Compound, Space group, Case, Method, Volume [Å³/atom], experimental value
Ag2Cu2O3, I4_1/amd, -, MACE-MPA-0 (machine-learned potential), 14, volume 13.22 Å³/atom (diffraction)
CsRbSrH4, Cmcm, -, r2SCAN, 25, -
TiCo7, Fm-3m, under biaxial strain of -2.25% in the (001) plane, LDA, 10, -
bixbyite indium sesquioxide, Ia-3, under biaxial strain of +1.5% in the (111) plane, r2SCAN, 13, unstrained In2O3 (Ia-3): volume 12.94 Å³/atom (diffraction)
Pb2HgTe2Cl2, C2/m, -, r2SCAN, 33, -
LaPtPb2Si, I4mm, -, PET-OMAD-S (machine-learned potential), 24, -
Ni5Si, P-62m, "ε_[11-20] = +1.5%, uniaxial", PBEsol, 10, -
ScAuHg, P4/mmm, -, optB88-vdW, 20, -